Simulation summary

GGA-PBE predicts that Y4Pt7Al6 (Im-3m) has a volume per atom of 18.2 Å³/atom.

HSE06 gives beta-cristobalite silicon dioxide (Fd3̄m) a volume per atom of 16.9 Å³/atom. In the lab, it shows a volume of 15.04 Å³/atom (diffraction).

r²SCAN predicts that KCa₂N₆ (I4/mmm) has a volume per atom of 14.0 Å³/atom.

r²SCAN predicts that Sr₃Ge₂O₇ (I4/mmm) (spin polarization neglected) has a volume per atom of 12.1 Å³/atom.

r²SCAN gives Zr₂NiIn₈ (P4/mmm) a volume per atom of 21.5 Å³/atom.

r²SCAN predicts that ScMoC₂ (P6₃/mmc) has a volume per atom of 11.6 Å³/atom.

r2SCAN+rVV10 predicts that KGaGe₂Se₆ (P1) has a volume per atom of 27.2 Å³/atom.

r²SCAN predicts that Y₂Os₂Rh₃B₄ (Fmmm) has a volume per atom of 13.8 Å³/atom.

r2SCAN+U gives LiMnF4 (P1) a volume per atom of 19.2 Å³/atom.

r²SCAN predicts that Na₂AcCmPo₄ (R3̄m) has a volume per atom of 37.4 Å³/atom.

r2SCAN+U+rVV10 gives Tl₂MoCl₆ (I4/mmm) a volume per atom of 26.0 Å³/atom.

GGA-PBE gives Li₂BeCl₄ (I4̄) a volume per atom of 21.6 Å³/atom.